First-principles data

Task: estimate the DFT (LDA) result for Lu3NbO7 (Pnma) (remark: doubtful).
Answer: electron band mass 2.99 mₑ

Task: estimate the PET-OMAD-S (machine-learned potential) result for a 2D sheet of Ge2SeTe (both in-plane lattice constants changed by +0.75%).
Answer: E(ε) − E(0) 0.789 meV per atom and avg. in-plane σ_2D (tension > 0) 0.391 N/m

Task: estimate the DFT (LDA) result for C11b AlCr2 (ε_[001] = +1.5%, uniaxial).
Answer: average volume per atom 12.0 Å^3/atom

Q: What does MACE-MPA-0 (machine-learned potential) give for tetragonal Pt4Sc5Sn (P4/mmm, No. 123) (ε_[100] = +1.6%, uniaxial)?
A: The average volume per atom is 19.1 Å^3/atom.

Q: What does DFT (PBEsol) give for Mn5SeTe4 (I-4m2) (remark: not the ground state)?
A: The frequency of the lowest Γ-point optical mode (negative values denote imaginary frequencies) is 30.75 cm^-1.

Task: estimate the DFT (r2SCAN) result for hexagonal tungsten monocarbide (WC) (P63/mmc, No. 194).
Answer: average volume per atom 10.5 Å^3/atom
As measured, WC (P-6m2) has a volume of 10.32 Å³/atom (diffraction).

Q: What does r²SCAN+rVV10 give for monoclinic CdCl2Ge2O2 (C2/m, No. 12)?
A: The electron band mass is 0.59 mₑ.

Task: estimate the DFT (LDA) result for triclinic Hg2S6SnZn3 (P1, No. 1) (ε = -3.6% along [100], all other strain components zero).
Answer: calculated E_g 0.55 eV

Task: estimate the DFT (PBEsol) result for tetragonal Al4NiSi2Y2 (I4/mmm, No. 139).
Answer: average volume per atom 17.6 Å^3/atom

Q: What does DFT (PBEsol) give for orthorhombic AlCo6Sn5 (Cmmm, No. 65) (+2.4% biaxial strain parallel to (010))?
A: The total magnetic moment per atom is 0.31 Bohr magnetons per atom.

Q: What does hybrid DFT (HSE06) give for vanadium(IV) oxide(R) ([001]–[100] shear strain: +1.5%) (remark: doubtful: the cells may be in different spin or electronic states, so their differences needn't come from the stated change)?
A: The calculated E_g is 1.53 eV.
As measured, unstrained VO2 (phase not stated) has a band gap of 0.67 eV (semiconducting state, below transition).

Q: What does DFT (LDA) give for orthorhombic Fe3PtZr8 (C222, No. 21) ([001]–[010] shear strain: +1.2%)?
A: The calculated E_g is 0.00 eV.

Task: estimate the hybrid DFT (HSE06) result for tetragonal CaLaZn (I4mm, No. 107).
Answer: DOS near E_F (about ±0.2 eV) 0.641 states/eV per atom and mean magnitude of the group velocity on the Fermi surface 3.905 10⁵ m/s

Task: estimate the SevenNet-l3i5 (machine-learned potential) result for monoclinic Ge4SSe2Te (P2/m, No. 10) (under an applied pressure of 4.5 GPa).
Answer: average volume per atom 21.6 Å^3/atom

Task: estimate the DFT (PBEsol) result for Ba2LaIrO6 (C2/m).
Answer: total magnetic moment per atom 0.20 Bohr magnetons per atom

Task: estimate the DFT (r2SCAN) result for orthorhombic Hg3MgS4 (Amm2, No. 38).
Answer: S-wave velocity of the polycrystalline material 1.594 km/s and elastic-constant Debye temperature T_D 182.6 K

Task: estimate the MACE-MPA-0 (machine-learned potential) result for In6CN2 (C2/m).
Answer: Voigt–Reuss–Hill shear modulus 20.62 GPa, aggregate Young's modulus Y (VRH) 56.43 GPa, isotropic Poisson ratio (VRH) 0.368, polycrystalline P-wave velocity 3.647 km/s, S-wave velocity of the polycrystalline material 1.664 km/s and elastic-constant Debye temperature T_D 212.8 K

Task: estimate the DFT (r2SCAN) result for monoclinic AlLu2NbO7 (Cm, No. 8) ((001) plane strained biaxially by +1.6%, remaining dimensions unchanged).
Answer: nearest-neighbor distance averaged over all atoms 1.892 Å, shortest Al–neighbor distance in the first coordination shell 1.790 Å and longest Al–X distance (X = first-shell neighbor) 1.823 Å

Task: estimate the HSE06+D3(BJ) result for C2N2S (Pbca) (+3% biaxial strain in the (100) plane).
Answer: electron band mass 1.67 mₑ

Q: What does DFT (r2SCAN) give for hexagonal disodium selenide (Na2Se) (P63/mmc, No. 194)?
A: The average volume per atom is 22.5 Å^3/atom.
Measurements on Na2Se (Fm-3m) find a volume of 26.31 Å³/atom (diffraction).

Q: What does optPBE-vdW give for rhombohedral Cr3FeTa2 (R-3m, No. 166) (remark: doubtful: it includes the strain energy of another functional's geometry)?
A: The heat of formation is -0.09 eV per atom.

Task: estimate the DFT (r2SCAN) result for trigonal Cd2MgS6Zn3 (P3m1, No. 156) ((11-20) plane strained biaxially by +2%, remaining dimensions unchanged).
Answer: electron band mass 0.19 mₑ

Task: estimate the DFT (PBEsol) result for In3PBi2 (P4/mmm).
Answer: average volume per atom 25.2 Å^3/atom

Q: What does mBEEF give for tetragonal AlH5Li2 (P4/mmm, No. 123)?
A: The direction-averaged hole mass m_h (harmonic mean) is 0.842 mₑ.